DFT results

Q: What does HSE06 give for CaSb2 in No. 63?
A: The theoretical energy band gap is 0.00 eV.
Measurements on CaSb2 (P21/m) find a band gap of 0 eV (a metal, no gap).

Task: estimate the HSE06 result for Y3ScCu4 in No. 123 (on the lattice of Y3ScIr4).
Answer: theoretical energy band gap 0.00 eV

Q: What does DD-r2SCANH give for YSH in P-6m2?
A: The theoretical energy band gap is 2.85 eV.

Q: What does DD-r2SCANH give for ScRbO2 in No. 194?
A: The theoretical energy band gap is 3.64 eV.

Task: estimate the PBEsol+D3(BJ) result for GeGaSbSe in No. 156 (remark: doubtful: it relaxed to a cell whose proportions differ from the given one's by over 8%).
Answer: theoretical energy band gap 0.04 eV

Task: estimate the GW (G₀W₀@r2SCAN) result for LiH4WNS4 in No. 82.
Answer: theoretical energy band gap 3.70 eV

Q: What does PBEsol+DMFT give for ScPd5As in No. 123?
A: The theoretical energy band gap is 0.00 eV.

Q: What does HSE06 give for La4CuIn3 in Pmm2 (-0.5% uniaxial strain along [010])?
A: The theoretical energy band gap is 0.00 eV.

Task: estimate the HSEsol result for GaIn3As4 in No. 10 (at 1.5 GPa).
Answer: theoretical energy band gap 0.00 eV
When GaIn3As4 (alloy, F-43m) at ambient pressure is measured, the band gap is 0.57 eV (13 K, photoluminescence).

Task: estimate the mBEEF result for alpha-GeTe in No. 160 (-2.4% biaxial strain in the (10-10) plane).
Answer: theoretical energy band gap 0.19 eV
Experiment gives unstrained GeTe (R3m) an optical gap of 0.5 eV.

Task: estimate the DD-RSH-CAM result for Rb2HfCl4Br2 in No. 87.
Answer: theoretical energy band gap 6.82 eV

Q: What does HSE06 give for TiZr3 in Pm-3m?
A: The theoretical energy band gap is 0.00 eV.
As measured, Ti0.25Zr0.75 (alloy, α (hcp), P63/mmc) has a band gap of 0 eV (a metal, no gap).

Q: What does r2SCAN give for CaCd2Zn2Te5 in R3m (+1.5% uniaxial strain along [0001])?
A: The theoretical energy band gap is 1.14 eV.

Q: What does vdW-DF2 give for Al6N2P3As in No. 156 (on the lattice of Ga6N2P3As)?
A: The theoretical energy band gap is 0.00 eV.

Q: What does HSEsol give for LaAuZnGa2 in I-4m2 (on the lattice of LaCuZnGa2)?
A: The theoretical energy band gap is 0.00 eV.

Q: What does HSE06 give for Zr2TiVN4 in P3m1 (on the lattice of Zr2TiNbN4)?
A: The theoretical energy band gap is 0.00 eV.